Li₂SiSe₃ (Cc, No. 9); HSE06 (remark: doubtful); mean electron effective mass 0.98 m_e
C2H12B2N2 (P21/c); LDA (remark: doubtful); mean electron effective mass 1.55 m_e
Mg₄CaBaP₄ (Cmmm, No. 65); r2SCAN; mean electron effective mass 0.31 m_e
ZnTlN3O6 (R3), on the lattice of CdTlN3O6; PBEsol (remark: doubtful); mean electron effective mass 4.18 m_e
InMoO₄ (Cmmm, No. 65); BEEF-vdW (remark: doubtful); mean electron effective mass 0.64 m_e
C₂CdN₂Se₂ (P2₁/c, No. 14); TASK; mean electron effective mass 1.24 m_e
Cu2SO3 (P21/c); r2SCAN; mean electron effective mass 1.90 m_e
C2H12Al2N2 (P21/c); rVV10; mean electron effective mass 0.98 m_e
In₂Sc₃YN₆ (Amm2, No. 38), ε_biax = -2.4% in the (001) plane; AM05 (remark: doubtful); mean electron effective mass 0.34 m_e
C₄H₆N₂O₄ (P1̄, No. 2), under 2 GPa pressure; rVV10 (remark: doubtful); mean electron effective mass 4.65 m_e
S (Cmcm), at 4.5 GPa; HSE06+D3; mean electron effective mass 0.48 m_e
Tl₂SeCl₄Br₂ (I4/mmm, No. 139); HSE06; mean electron effective mass 0.53 m_e
Sn₂ZnCdK₄ (Cm, No. 8); r2SCAN (remark: doubtful: the gap is so narrow that the bands may be inverted); mean electron effective mass 0.61 m_e
stannite-type CuMn2InSe4 (I-42m), +1% uniaxial strain along [110], other dimensions held; r2SCAN+rVV10; mean electron effective mass 0.23 m_e
Sn₂CaSe₃ (Immm, No. 71); PBEsol; mean electron effective mass 0.16 m_e
In2CS (I-42d); TASK; mean electron effective mass 0.13 m_e
Ga₄CaO₇ (C2/c, No. 15), ε = +1.5% along [010], all other strain components zero; GLLB-SC; mean electron effective mass 0.42 m_e
Cu₂RuO₂F₄ (C2/m, No. 12); r2SCAN; mean electron effective mass 1.52 m_e
MgLi2SiS2Se2 (C2); HSE06; mean electron effective mass 0.30 m_e
KCN₅O₂ (Cc, No. 9), -1.5% (001) biaxial strain, out-of-plane dimension fixed; PBEsol (remark: doubtful); mean electron effective mass 5.34 m_e
CuCsGeF₆ (P312, No. 149); r2SCAN; mean electron effective mass 0.63 m_e
TiSn₂Ge₃Se₁₂ (P1, No. 1); r2SCAN (remark: doubtful); mean electron effective mass 2.28 m_e
CuAu-ordered In₀.₅Ga₀.₅P (P4̄m2, No. 115); PBEsol; mean electron effective mass 0.08 m_e; vs expt.: In0.5Ga0.5P (alloy, F-43m): electron mass 0.092 m_e (film, optically detected cyclotron resonance)
strontium molybdate (SrMoO₄) (C2/c, No. 15), constrained to the HgMoO₄ lattice; r2SCAN; mean electron effective mass 1.66 m_e
TiAlAgSe₄ (I4̄, No. 82); r2SCAN; mean electron effective mass 1.03 m_e
Ba2SrPbS4 (P2/m); HSE06 (remark: doubtful); mean electron effective mass 0.47 m_e
HfLi₂K₂Te₄ (C2/m, No. 12); r2SCAN (remark: doubtful); mean electron effective mass 0.37 m_e
1T-hafnium diselenide, uniaxial strain ε = +3% along [11̄00]; rev-vdW-DF2; mean electron effective mass 0.41 m_e
β-CuCNS (R3m, No. 160); GLLB-SC (remark: doubtful); mean electron effective mass 0.53 m_e
Al₄Ga₂LuP₇ (Imm2, No. 44), under 2 GPa pressure; r2SCAN; mean electron effective mass 1.94 m_e
Nb₆SrO₁₆ (Amm2, No. 38); HSE06; mean electron effective mass 0.60 m_e
In₂MgSiTeSe₃ (Cm, No. 8); AK13; mean electron effective mass 0.36 m_e